Compound  Method  Remark  Result  experiment
B1 lithium hydride  PBEsol+D3(BJ)  without LO-TO splitting  highest-frequency Γ mode without LO–TO splitting 700 cm^-1  highest zone-centre phonon 592 cm⁻¹ (zone-centre TO phonon)
rutile vanadium dioxide  DFT (LDA)  -  net spin moment 0.28 μB per atom  -